hexagonal Cs2NaFeF6
functional: r²SCAN+U
V/N: 17.2 Å³/atom
lab value: volume = 17.39 Å³/atom (diffraction)

Sb(BF4)F4 (space group Cmcm)
functional: r²SCAN+rVV10
V/N: 12.8 Å³/atom

plumbous oxide (PbO) (space group #129), no spin
functional: r2SCAN
V/N: 21.2 Å³/atom
lab value: PbO (P4/nmm): volume = 19.83 Å³/atom (295 K, diffraction)

Sr6P3N (space group #148)
functional: HSE06
V/N: 31.6 Å³/atom

Cd7Ga (space group #187)
functional: r2SCAN
V/N: 21.9 Å³/atom

CaZrNi2As2 (space group #194)
functional: r2SCAN
V/N: 17.5 Å³/atom

Sr5Mo2N7 (space group #2)
functional: r2SCAN
V/N: 17.8 Å³/atom
lab value: volume = 17.53 Å³/atom (diffraction)

Hf2Mn3Ge (space group #194)
functional: r2SCAN
V/N: 16.1 Å³/atom